Q: What does r²SCAN give for a Sc atom occupying a vanadium lattice site in VMoSe2Te2 [P3m1, trigonal] (1 out of 4)?
A: The density of states within about 0.4 eV of the Fermi level is 0.351 states/eV per atom, the spin polarisation near the Fermi level is 30.43 %, the net spin moment of the cell is 4.223 μB and the largest spin moment on one atom is 1.458 μB.

Q: What does LDA give for a Co atom occupying a Ti lattice site in 1T-titanium(IV) selenide (1 out of 9)?
A: The density of states within about 0.4 eV of the Fermi level is 0.378 states/eV per atom.

Q: What does HSE06 give for the calcium lanthanum telluride CaLa2Te3 [P-3m1, trigonal]?
A: The density of states within about 0.4 eV of the Fermi level is 0.368 states/eV per atom.

Task: estimate the LDA result for CaPdSnGe [Cmc21].
Answer: density of states within about 0.4 eV of the Fermi level 0.363 states/eV per atom

Task: estimate the PBEsol result for a Cd atom occupying a Ti lattice site in B11 AuTi [P4/nmm, tetragonal] (1 out of 16).
Answer: density of states within about 0.4 eV of the Fermi level 0.691 states/eV per atom

Q: What does WC give for intermetallic NiPt [C2/m, monoclinic]?
A: The density of states within about 0.4 eV of the Fermi level is 1.433 states/eV per atom, the spin polarisation near the Fermi level is -44.48 % and the largest spin moment on one atom is 0.755 μB.
As measured, Ni0.5Pt0.5 (alloy, Fm-3m) has an ordered moment of 0.28 μB (for Ni, magnetic diffuse neutron scattering).

Task: estimate the SCAN+rVV10 result for LaCuO3 [R-3c].
Answer: density of states within about 0.4 eV of the Fermi level 0.243 states/eV per atom

Q: What does HSE06 give for a neutral vacancy on the La sublattice in intermetallic La2Pt3AgSn4 [P-4m2, tetragonal] (30-atom simulation cell)?
A: The density of states within about 0.4 eV of the Fermi level is 0.382 states/eV per atom.

Q: What does r²SCAN give for a Ti atom occupying an Y lattice site in AlB2-type yttrium diboride (1 out of 8)?
A: The density of states within about 0.4 eV of the Fermi level is 0.296 states/eV per atom.

Task: estimate the optB88-vdW result for Ti2FeIr [P4/mmm].
Answer: density of states within about 0.4 eV of the Fermi level 0.808 states/eV per atom, spin polarisation near the Fermi level 30.96 % and largest spin moment on one atom 0.906 μB

Task: estimate the r²SCAN result for a Mo atom occupying an Al lattice site in intermetallic Pt3Al [I4/mcm, tetragonal] (1 out of 8).
Answer: density of states within about 0.4 eV of the Fermi level 0.497 states/eV per atom

Task: estimate the PBEsol result for intermetallic Ta3NbZn12 [P-6m2, hexagonal].
Answer: density of states within about 0.4 eV of the Fermi level 0.527 states/eV per atom, highest zone-centre vibration of the computed cell 232.1 cm⁻¹ and energy of mixing from TaZn3 and NbZn3 in the P-6m2 structure 1.257 meV/atom

Q: What does r2SCAN+D3(BJ)-ATM+SOC give for a Ge atom occupying an In lattice site in intermetallic HfIn2 [P4/mmm, tetragonal] (1 out of 16)?
A: The density of states within about 0.4 eV of the Fermi level is 0.631 states/eV per atom.

Task: estimate the optB88-vdW result for a W atom occupying a Ti lattice site in Heusler AlCo2Ti (x_W = 12.5%).
Answer: density of states within about 0.4 eV of the Fermi level 0.590 states/eV per atom, spin polarisation near the Fermi level 38.03 %, net spin moment of the cell 10.01 μB and largest spin moment on one atom 0.713 μB

Task: estimate the r²SCAN result for a Sb atom occupying a Cr lattice site in cubic Laves phase Cr2Nb (1 out of 16).
Answer: density of states within about 0.4 eV of the Fermi level 0.924 states/eV per atom

Task: estimate the r²SCAN result for an In atom occupying an Ir lattice site in intermetallic IrAl3 [P6_3/mmc, hexagonal] (x_In = 12.5%).
Answer: density of states within about 0.4 eV of the Fermi level 0.206 states/eV per atom

Q: What does HSE06 give for a K atom occupying a Sr lattice site in strontium iridium gold carbide Sr2IrAuC [P4/mmm, tetragonal] (1 out of 12)?
A: The density of states within about 0.4 eV of the Fermi level is 0.259 states/eV per atom.

Task: estimate the PBEsol result for intermetallic La7Ni16 [Fmm2, orthorhombic].
Answer: density of states within about 0.4 eV of the Fermi level 0.637 states/eV per atom

Q: What does r²SCAN give for a neutral Co-on-Al antisite defect (next to 2 Al, 5 Co and 3 Cu) in intermetallic Co2Cu2Al3 [Cm, monoclinic] (35-atom simulation cell)?
A: The density of states within about 0.4 eV of the Fermi level is 0.398 states/eV per atom, the spin polarisation near the Fermi level is -31.83 %, the net spin moment of the cell is 14.94 μB and the largest spin moment on one atom is 1.843 μB.

Task: estimate the r2SCAN-L result for intermetallic Pt7Cu5 [P4mm, tetragonal].
Answer: density of states within about 0.4 eV of the Fermi level 0.985 states/eV per atom

Task: estimate the HSE06 result for a neutral Bi vacancy in Au3InSbBi [P21/m] (24-atom cell).
Answer: density of states within about 0.4 eV of the Fermi level 0.345 states/eV per atom

Q: What does PBEsol give for a neutral vacancy on the vanadium sublattice (14-fold site) in intermetallic V8Ni [I4/mmm, tetragonal] (27-atom simulation cell)?
A: The density of states within about 0.4 eV of the Fermi level is 1.190 states/eV per atom.

Task: estimate the MS-PBEl result for intermetallic Nb4VRu3 [Cmmm, orthorhombic].
Answer: density of states within about 0.4 eV of the Fermi level 0.791 states/eV per atom

Q: What does r²SCAN give for a Mo atom occupying a Ta lattice site in tantalum aluminum silicide Ta4AlSi [I422, tetragonal] (1 out of 16)?
A: The density of states within about 0.4 eV of the Fermi level is 0.586 states/eV per atom.

Q: What does r²SCAN give for ZrNi5Zn7 [C2]?
A: The density of states within about 0.4 eV of the Fermi level is 0.540 states/eV per atom.

Task: estimate the HSE06 result for a Zr atom occupying a Sc lattice site in intermetallic Sc2HfIn [P4/mmm, tetragonal] (1 out of 16).
Answer: density of states within about 0.4 eV of the Fermi level 0.755 states/eV per atom

Task: estimate the SOGGA result for a Cd atom occupying an Al lattice site (5-fold site) in barium magnesium aluminum germanide Ba2MgAl3Ge4 [C222, orthorhombic] (1 out of 9).
Answer: density of states within about 0.4 eV of the Fermi level 0.303 states/eV per atom

Task: estimate the PBEsol result for epsilon-Fe3Ge.
Answer: density of states within about 0.4 eV of the Fermi level 0.862 states/eV per atom, spin polarisation near the Fermi level -22.10 % and largest spin moment on one atom 2.109 μB
As measured, it has an ordered moment of 2 μB (hexagonal kagome, Mn3Sn type, for Fe).

Task: estimate the r²SCAN result for the chromium bismuth selenide Cr4BiSe8 [R-3m, rhombohedral].
Answer: density of states within about 0.4 eV of the Fermi level 0.352 states/eV per atom, spin polarisation near the Fermi level 74.80 % and largest spin moment on one atom 3.139 μB

Q: What does r2SCAN+SOC give for an As atom occupying a P lattice site (next to 4 In) in AlIn2N2P [Pm, monoclinic] (1 out of 4)?
A: The density of states within about 0.4 eV of the Fermi level is 0.056 states/eV per atom.

Q: What does SOGGA give for an As atom occupying a Ni lattice site in intermetallic Ti2Ni [Fd-3m, cubic] (1 out of 8)?
A: The density of states within about 0.4 eV of the Fermi level is 1.359 states/eV per atom.

Q: What does WC give for the zirconium titanium niobium antimonide ZrTiNbSb [I4/mmm, tetragonal]?
A: The density of states within about 0.4 eV of the Fermi level is 0.783 states/eV per atom.